Computed values

- SbGaNP [Pm], +1.5% uniaxial strain along [001]: MACE-MPA-0 (machine-learned potential) volume per atom 19.0 Å³ per atom
- AgCuIn<sub>4</sub> [I422, no. 97], +1% axial strain in the [001] direction: GGA-PBEsol volume per atom 20.5 Å³ per atom
- TiO2 [P42/nmc], at 8 GPa: GGA-PBE volume per atom 9.6 Å³ per atom; vs experiment: TiO2 (P42/mnm) at ambient pressure: volume = 10.39 Å³/atom (300 K, diffraction)
- Au [Fm-3m]: GGA-PBE volume per atom 17.9 Å³ per atom; vs experiment: volume = 16.88 Å³/atom (293 K, diffraction)
- InBNAs [P3m1, no. 156]: PET-OMat-S (machine-learned potential) volume per atom 15.3 Å³ per atom
- W2S3Te [Pmn21]: vdW-DF2 volume per atom 22.8 Å³ per atom
- SrHg2SnO5 [P3m1]: PBE+D3(BJ) volume per atom 14.1 Å³ per atom
- wurtzite InN [P6<sub>3</sub>mc, no. 186]: rev-vdW-DF2 volume per atom 15.8 Å³ per atom; vs experiment: volume = 15.39 Å³/atom (diffraction)
- Sr3Co2O5Cl2 [I4/mmm], +0.75% uniaxial strain along [110]: PBE+D3(BJ) volume per atom 14.8 Å³ per atom; vs experiment: unstrained Sr3Co2O5Cl2 (I4/mmm): volume = 15.06 Å³/atom (diffraction)
- Cd<sub>2</sub>HgS<sub>2</sub>Se [P3m1, no. 156], (0001) plane strained biaxially by -0.8%: Stillinger-Weber (force field) volume per atom 25.6 Å³ per atom
- LiBiO3 [R-3c], at 2.5 GPa: GGA-PBEsol volume per atom 11.7 Å³ per atom
- Cs<sub>2</sub>SeBr<sub>6</sub> [Fm-3m, no. 225], -2.4% axial strain in the [111] direction: PBE+D3 volume per atom 36.3 Å³ per atom
- Be [P6<sub>3</sub>/mmc, no. 194]: WC volume per atom 7.9 Å³ per atom; vs experiment: volume = 8.11 Å³/atom (diffraction)
- RbNaO [P4/nmm]: GGA-PBE volume per atom 23.8 Å³ per atom
- quartz-type GeO<sub>2</sub>, (0001) plane strained biaxially by +2.4%: GGA-PBE volume per atom 14.7 Å³ per atom; vs experiment: unstrained GeO2 (P3121): volume = 13.54 Å³/atom (298 K, diffraction)
- cubic perovskite YAlO<sub>3</sub> [Pm-3m, no. 221]: r²SCAN volume per atom 10.0 Å³ per atom; vs experiment: YAlO3 (P63/mmc): volume = 12.34 Å³/atom (diffraction)